Calculations on Mg5Pd [P4/mmm] with DFT-r2SCAN yield a phonon-induced electrical resistivity parallel to the basal plane at room temperature of 5.393 μΩ·cm, a c-axis ρe-ph at room temperature of 6.811 μΩ·cm, an electron-phonon mass enhancement parameter λ of 0.227 and a 300 K electron mean free path of 23.02 nm.
Calculations on TiAgAl [P63/mmc] with RPA@r2SCAN yield a formation energy from the elements of -0.16 eV per atom.
With DFT-r2SCAN, we obtain for B3NP2 [Imm2] a lattice parameter a of 3.009 Å, a length of lattice vector b of 9.035 Å, a lattice constant c of 4.244 Å, a crystallographic density Dx of 3.119 g cm⁻³, an average nearest-neighbor distance ⟨dNN⟩ of 1.724 Å and a shortest P nearest-neighbour distance of 1.924 Å.
With DFT-HSE06, we obtain for MgB2SeS3 [Cm] (+1.5% biaxial strain in the (100) plane) a largest Mg–ligand distance in the first coordination shell of 2.669 Å and an ε⊥ (normal to the (100) plane) of -0.535 %.
With DFT-r2SCAN, we obtain for Cd3ZnSe2Te2 [Amm2] a volume of 30.3 Å^3/atom.
With DFT-r2SCAN, we obtain for zinc monoxide [P42/mnm] a volume of 12.3 Å^3/atom. As measured, ZnO (P63mc) has a volume of 11.80 Å³/atom (diffraction).
Calculations on Mg3Cd3Se5Te [P3m1] with DD-RSH-CAM yield a calculated Eg of 1.89 eV.
Calculations on HfV2N [P4/nmm] with MS1 yield a volume of 12.7 Å^3/atom.